Computed values

| Formula | Space group | System | measured | Method | Atomic volume [Å3/atom] |
|---|---|---|---|---|---|
| rock-salt SZn | - | - | SZn (8-layer polytype, P63mc): volume = 19.71 Å³/atom (diffraction) | PBE+D3 | 16.1 |
| orthorhombic GeNi4Si | Pmmn | +1.6% uniaxial deformation along [010] | - | DFT-PBE | 11.6 |
| rock-salt CHf | - | +1% uniaxial deformation along [001] | - | PBE+SOC | 12.6 |
| orthorhombic CEuMn2Si | Cmcm | - | - | PBE+U | 14.7 |
| rhombohedral O3PbZr | R3m | - | O3PbZr (Pbam): volume = 14.25 Å³/atom (300 K, diffraction) | DFT (LDA) | 14.2 |
| orthorhombic GeO4Si | Cmmm | +1.2% uniaxial deformation along [100] | - | DFT-PBE | 9.0 |
| orthorhombic Ni3PdSi2Ti2 | Pmm2 | - | - | DFT-PBEsol | 12.4 |
| Ga2AlAs3 | I-4m2 | +1% biaxial strain in the (001) plane | - | GFN1-xTB (tight binding) | 23.4 |
| orthorhombic CuIrMo2 | Pmm2 | under 8 GPa pressure | - | DFT-PBEsol | 13.7 |
| cubic MoOS | F-43m | - | - | DFT-PBE | 14.1 |
| Ga7N3As3Bi | R3m | - | - | DFT (LDA) | 17.9 |
| orthorhombic Al2In3N2Sb3 | Imm2 | - | - | PET-OMAD-S (machine-learned potential) | 22.7 |
| monoclinic AsLi2Mn3O8 | C2/m | - | - | PBE+U | 10.8 |
| trigonal AlB2N4Y | P3m1 | - | - | PET-OMat-S (machine-learned potential) | 9.8 |
| ZnCoGaO4 | Imma | - | - | PBE+U | 10.3 |
| tetragonal O4TiZr | P-4m2 | under 10 GPa pressure | - | DFT-PBEsol | 9.9 |
| orthorhombic S8TaW3 | Pmm2 | -1% (010) biaxial strain | - | GFN1-xTB (tight binding) | 16.6 |
| orthorhombic Al3Cu | Cmmm | - | - | DFT-PBE | 15.2 |
| orthorhombic Ag7Cd | Cmmm | - | - | GFN1-xTB (tight binding) | 18.8 |
| orthorhombic AlB3N4 | Imm2 | under 1.5 GPa pressure | - | PET-MAD-S 1.6+D3(BJ) (machine-learned potential) | 9.4 |
| orthorhombic CrO7Si2Tm | Cmme | - | - | PBE+U | 10.6 |
| PbBi6Se10 | R-3m | - | - | GFN1-xTB (tight binding) | 25.7 |
| orthorhombic GeO8SiSn2 | Cmm2 | -4.5% uniaxial deformation along [001] | - | rigid-ion Morse (force field) | 10.1 |
| monoclinic Br3Cl3Cs2Cu2 | Cm | - | - | PET-OMat-S (machine-learned potential) | 31.1 |